Simulation summary

BeCr12GeO21 (R3, No. 146)
functional: r²SCAN+U
remark: the magnetic order is undecided
largest atomic moment: 2.41 μB
magnetisation: 0.31 T
lead of parallel spins over the best other order: -42 meV per magnetic atom

thallium neptunium fluoride Tl2NpF6 (Cmcm, No. 63)
functional: DFT (r2SCAN)
largest atomic moment: 2.57 μB
magnetisation: 0.00 T
lead of parallel spins over the best other order: -2 meV per magnetic atom

potassium copper titanium selenide KCuTi2Se4 (R-3m, No. 166)
functional: r²SCAN+rVV10
remark: the magnetic order is undecided
largest atomic moment: 0.82 μB
magnetisation: 0.00 T
size of the spin polarisation at Fermi level: 0.0 %
lead of parallel spins over the best other order: 0.0 meV per magnetic atom

strontium antimonide Sr2Sb (P-62m, No. 189)
functional: DFT (r2SCAN)
largest atomic moment: 0.17 μB
magnetisation: 0.10 T
size of the spin polarisation at Fermi level: 99 %
lead of parallel spins over the best other order: 6 meV per magnetic atom

BaMn3CuP3 (Cmmm)
functional: DFT (r2SCAN)
largest atomic moment: 3.72 μB
magnetisation: 0.00 T

barium manganese hydride BaMn2H6 (P6/mmm, No. 191)
functional: DFT (r2SCAN)
largest atomic moment: 3.03 μB
magnetisation: 0.00 T
size of the spin polarisation at Fermi level: 0.0 %
lead of parallel spins over the best other order: -15 meV per magnetic atom

terbium chromium oxide TbCrO3 (Pnma, No. 62)
functional: DFT-PBE
remark: 4f moments left out
largest atomic moment: 2.25 μB
magnetisation: 0.00 T
lead of parallel spins over the best other order: -46 meV per magnetic atom
measured: ordered moment 8.38 μB (for Tb, neutron diffraction)

titanium nitride Ti7N3 (R-3m, No. 166)
functional: DFT (r2SCAN)
largest atomic moment: 0.63 μB
magnetisation: 0.00 T
size of the spin polarisation at Fermi level: 0.0 %
lead of parallel spins over the best other order: -5 meV per magnetic atom

radium chromium tungsten oxide Ra2CrWO6 (I4/mmm, No. 139)
functional: r²SCAN+U+rVV10
largest atomic moment: 3.06 μB
magnetisation: 0.00 T
lead of parallel spins over the best other order: -18 meV per magnetic atom

Sm2Bi (Pnma)
functional: DFT (r2SCAN)
remark: 4f moments left out
largest atomic moment: 0.33 μB
magnetisation: 0.13 T
size of the spin polarisation at Fermi level: 45 %
lead of parallel spins over the best other order: 20 meV per magnetic atom

RbMnGa2O5 (Ama2)
functional: r²SCAN+U
largest atomic moment: 3.33 μB
magnetisation: 0.00 T
lead of parallel spins over the best other order: -31 meV per magnetic atom

sodium chromium oxide Na5Cr3O8 (C2, No. 5)
functional: r²SCAN+U
largest atomic moment: 2.42 μB
magnetisation: 0.49 T
lead of parallel spins over the best other order: 12 meV per magnetic atom

Cr7O12 (P1)
functional: r²SCAN+U
remark: the magnetic order is undecided
largest atomic moment: 2.46 μB
magnetisation: 1.11 T
size of the spin polarisation at Fermi level: 100 %
lead of parallel spins over the best other order: 3 meV per magnetic atom

chromium tantalum oxide CrTa2O6 (P42/mnm, No. 136)
functional: DFT-PBE
largest atomic moment: 2.68 μB
magnetisation: 0.00 T
size of the spin polarisation at Fermi level: 0.0 %
lead of parallel spins over the best other order: -27 meV per magnetic atom

Ca4VO5 (C2/m)
functional: r²SCAN+U
largest atomic moment: 2.28 μB
magnetisation: 0.00 T
lead of parallel spins over the best other order: -52 meV per magnetic atom

GdLuSeS (R3m)
functional: DFT (r2SCAN)
largest atomic moment: 7.04 μB
magnetisation: 0.00 T
size of the spin polarisation at Fermi level: 0.0 %
lead of parallel spins over the best other order: -17 meV per magnetic atom